DFT (PBE) gives Cs2RbF3 (I4/mmm) (+2.4% biaxial strain in the (110) plane, other dimensions held) an energy relative to the unstrained structure of 4.457 meV atom⁻¹ and a mean in-plane normal stress in the tension-positive convention of 1.010 GPa.

r2SCAN meta-GGA gives a free-standing 2D crystal of Zr4SSe7 an ionization potential (IP) of 6.0 eV.

DFT (PBE) gives HfMoN2 (No. 174) (ε_[0001] = +2%, uniaxial) a cell volume per atom of 12 Å3/atom.

revTPSS predicts that Ga2PSb (No. 156) has a calculated bandgap of 0.0 eV.

HSE06+D3(BJ)-ATM gives Y2ScTiO6 (I4/m) a magnetic moment per atom of 0.1 Bohr magnetons per atom.

PET-MAD-S 1.6 (machine-learned potential) predicts that AuCuSnIn (No. 156) has an isotropic shear modulus μ (Hill approximation) of 18.34 GPa, an isotropic Young's modulus in the Voigt–Reuss–Hill (VRH) scheme of 51.12 GPa, an elastic tensor component C11 of 93.94 GPa, an elastic tensor component C12 of 79.69 GPa, an elastic tensor component C13 of 59.36 GPa and an elastic tensor component C33 of 142.5 GPa.

DFT (PBE) gives AlB4N5 (No. 160) (+1% isotropic strain within the (10-10) plane) a direction-averaged hole mass mh (harmonic mean) of 0.985 m_0.

DFT (PBE) gives BaCaF4 (No. 166) a D_calc of 4.043 g/cm^3, a mean nearest-neighbour distance of 2.451 angstrom, an a of 4.211 angstrom, a lattice parameter c of 40.67 angstrom and an average of the 8 shortest interatomic distances from the Ba site of 2.668 angstrom.

AM05 predicts that HfZrTi2O8 (No. 35) (uniaxial [100] strain of +1%, laterally clamped) has a direction-averaged hole mass mh (harmonic mean) of 2.295 m_0.

rigid-ion Morse (force field) gives Ca2ZrSnO6 (Pmm2) a cell volume per atom of 14 Å3/atom.

DFT (PBEsol) gives HfTiN2 (C2/m) (+4.5% biaxial strain in the (100) plane, other dimensions held) a density of states within about 0.2 eV of the Fermi energy of 0.429 states/eV per atom, an energy relative to the unstrained structure of 76.67 meV atom⁻¹ and a mean in-plane normal stress in the tension-positive convention of 24.10 GPa.

PET-MAD-S 1.6+D3(BJ) (machine-learned potential) gives Mo2S2SeTe (No. 156) (ε_[11-20] = -1%, uniaxial) a cell volume per atom of 20 Å3/atom.

DFT (PBE) gives Ca2TiSnO6 (No. 123) a cell volume per atom of 13 Å3/atom.

PBE+D3(BJ) gives HfTe2 (No. 164) (ε_[0001] = +1.2%, uniaxial) an a of 3.876 angstrom, a lattice parameter c of 6.638 angstrom, a D_calc of 8.337 g/cm^3, a mean nearest-neighbour distance of 2.872 angstrom, a d_min(Hf–first shell) of 2.872 angstrom and a maximum distance from Hf to its first-shell neighbors of 2.872 angstrom. In the lab, unstrained HfTe2 (P-3m1) shows a = 3.951, c = 6.658 Å.

SevenNet-l3i5 (machine-learned potential) predicts that NdNi3C (Pm-3m) has an isotropic shear modulus μ (Hill approximation) of 28.86 GPa, an isotropic Young's modulus in the Voigt–Reuss–Hill (VRH) scheme of 80.83 GPa, an elastic tensor component C11 of 228.6 GPa, an elastic tensor component C12 of 88.65 GPa and an elastic tensor component C44 of 14.39 GPa.

PET-OMAD-S (machine-learned potential) predicts that HfN (No. 187) has an elastic tensor component C44 of 91.75 GPa.

MACE-MPA-0 (machine-learned potential) predicts that In2AlGaO6 (No. 44) has an isotropic shear modulus μ (Hill approximation) of 38.26 GPa, an isotropic Young's modulus in the Voigt–Reuss–Hill (VRH) scheme of 101.4 GPa, a νH of 0.325, a polycrystalline longitudinal elastic wave velocity vl of 5.858 km/s, a vt (polycrystal) of 2.985 km/s and a Debye temperature ΘD from the average sound velocity of 392.5 K.

PBE+D3 gives MgSnO2 (No. 99) an average electron effective mass of 0.50 m_0.

r2SCAN meta-GGA gives 2H-AlN a formation energy per atom of -1.7 eV/atom. Measurements on it find a formation enthalpy of -318 kJ/mol (298.15 K).

DFT (PBE) gives Mn4Rh2C (No. 227) a formation energy per atom of 0.1 eV/atom.

DFT (PBE) predicts that ZrN (No. 225) (constrained to the TiN lattice) has a mean nearest-neighbour distance of 2.124 angstrom and an average of the 6 shortest interatomic distances from the Zr site of 2.124 angstrom.

PBE+U gives CaEuHg (Pnma) a magnetic moment per atom of 2.6 Bohr magnetons per atom.

PW91 gives HfZr3O8 (No. 115) a calculated bandgap of 4.1 eV.

SevenNet-l3i5 (machine-learned potential) gives MnFePt6 (No. 225) a cell volume per atom of 15 Å3/atom.